* epsilon-FeSi in P2₁3, ε_[001] = +2.4%, uniaxial: GW (G0W0 from PBEsol) (remark: doubtful: the step to a band edge, which was taken from another method's bands, may not hold here) computed electronic band gap 0.1 eV [experimental value: unstrained FeSi (P213): band gap 0.04 eV (approximate, correlated semiconductor, low-temperature gap)]
* ordered Cd₀.₅Zn₀.₅I₂, two-dimensional (2D) nanosheet: DFT (PBEsol) computed electronic band gap 2.2 eV
* GeSSe, sheet, -1.5% biaxial strain in its plane: HSE06 hybrid DFT computed electronic band gap 0.7 eV
* B20 CoGe in P2₁3: PBEsol0 computed electronic band gap 0.0 eV [experimental value: band gap 0 eV (metallic, no gap)]
* ordered Sc₀.₅Al₀.₅N in Pmc2₁, Pm-ordered, unlike-pair fraction 67%: HSE06 hybrid DFT computed electronic band gap 4.2 eV
* Sr2ScTaO6 in P4/mmm: DFT-LDA computed electronic band gap 1.2 eV
* ScPb2TaO6 in Pmm2: revTPSS computed electronic band gap 2.5 eV
* Ag₃Cu₂Cl₅ in C2/m, -1% (010) biaxial strain: DFT (PBEsol) computed electronic band gap 0.6 eV
* Li₆AsO₅Cl in F4̄3m, +2.25% (001) biaxial strain: AM05 computed electronic band gap 3.7 eV
* ordered Zr₀.₅Ti₀.₅Si in Pmn2₁, at 7.5 GPa: DFT (PBE) computed electronic band gap 0.0 eV
* ordered Ta₀.₅Nb₀.₅P in Imm2, +3% (100) biaxial strain: HSEsol computed electronic band gap 0.0 eV
* SrTi2PbO6 in P4/mmm, at 2 GPa: DFT (PBE) computed electronic band gap 1.9 eV [experimental value: Pb0.5Sr0.5TiO3 (alloy): optical gap 3.55 eV (film)]
* 1T-HfS₂: GW (G0W0 from PBE) computed electronic band gap 1.7 eV [experimental value: band gap 1.99 eV (1T, CdI2-type, 300 K, optical absorption)]
* B3 AlAs, biaxially strained by -3% in the (001) plane, cell otherwise fixed: HSE06@PBE computed electronic band gap 1.9 eV [experimental value: unstrained AlAs (F-43m): band gap 2.16 eV (approximate)]
* Na₃BiO₄ in Cmmm, -2.4% (001) biaxial strain: HSE06@PBE computed electronic band gap 2.4 eV [experimental value: unstrained Na3BiO4 (monoclinic, P2/c): band gap 2.61 eV (powder)]
* wurtzite CdTe in P6₃mc: HSE06@PBE computed electronic band gap 1.5 eV [experimental value: CdTe (P63mc): band gap 1.47 eV (film, UV-Vis absorption)]
* Ni3Cu3Sn2 in Pm, -1.5% uniaxial strain along [001]: RPBE computed electronic band gap 0.0 eV
* ScSb in Fm3̄m, same cell size and shape as ScSe: SCAN computed electronic band gap 0.0 eV
* Ca₂Pb in Fm3̄m: HSE06 hybrid DFT computed electronic band gap 1.0 eV [experimental value: Ca2Pb (PbCl2 type, Pnma): band gap 0.46 eV]
* rutile GeO₂, +1.5% (001) biaxial strain: HSE06 hybrid DFT computed electronic band gap 2.6 eV [experimental value: unstrained GeO2 (rutile, P42/mnm): band gap 4.6 eV]
* PbO, sheet, +0.5% biaxial strain in its plane: DFT (PBEsol) computed electronic band gap 2.6 eV
* PbTiO₃ in Amm2: GW (G0W0 from LDA) computed electronic band gap 3.4 eV
* beta-SiC: HSE06 hybrid DFT computed electronic band gap 2.2 eV [experimental value: band gap 2.2 eV (3C, 298 K)]
* PtSTe in P6̄m2: optB86b-vdW computed electronic band gap 0.0 eV
* Cd₂MnZnTe₄ in Cm, ε_[100] = +3%, uniaxial: DFT (PBE) computed electronic band gap 0.6 eV
* MoSeTe in P6̄m2, +2% (0001) biaxial strain: GW (G0W0 from PBE) (remark: doubtful) computed electronic band gap 0.5 eV
* ordered WS₀.₂₅Se₁.₇₅ in P3m1: HSE06@PBE computed electronic band gap 1.2 eV
* ZrMo₃Se₅Te₃ in P3m1: rev-vdW-DF2 computed electronic band gap 0.0 eV
* Pt in Fm-3m, at 15 GPa: rSCAN computed electronic band gap 0.0 eV [experimental value: Pt (Fm-3m) at ambient pressure: band gap 0 eV (a metal, no gap)]
* delafossite ScCuO₂ in R3̄m, strained +0.75% in shear between [112̄0] and [11̄00]: HSE06+D3(BJ)-ATM computed electronic band gap 3.6 eV [experimental value: unstrained ScCuO2 (3-layer polytype, R-3m): optical gap 3.88 eV (powder, UV-vis absorption spectra)]
* ordered SnSe₁.₂₅S₀.₇₅ in Cm, ε_[100] = +1%, uniaxial: PBE+D3 computed electronic band gap 0.4 eV
* TiO₂ in P4₂/nmc: DFT (PBEsol) computed electronic band gap 2.5 eV [experimental value: TiO2 (TiO2(B)): band gap 3.0 eV (n-type)]